1. RuCoZn6 (Pmm2): HSE06 volume 13.3 Å³ per atom
2. ordered Sc2Se1.5Te1.5 (C2/m): MACE-MPA-0+D3(BJ) (machine-learned potential) volume 25.4 Å³ per atom
3. magnesium telluride (MgTe) (R-3m): HSE06+D3 volume 32.9 Å³ per atom [experiment: MgTe (P63mc): volume = 32.42 Å³/atom (diffraction)]
4. K2Al2SeS3 (P1): PET-OMat-S (machine-learned potential) volume 28.9 Å³ per atom
5. Ca2SnTe3 (Immm): r2SCAN volume 32.7 Å³ per atom
6. SiN2 (Pa-3): HSE06 volume 7.2 Å³ per atom
7. YPtP (P-6m2): r2SCAN volume 19.0 Å³ per atom
8. Cs2TaVCl12 (P2/m): HSE06 volume 34.7 Å³ per atom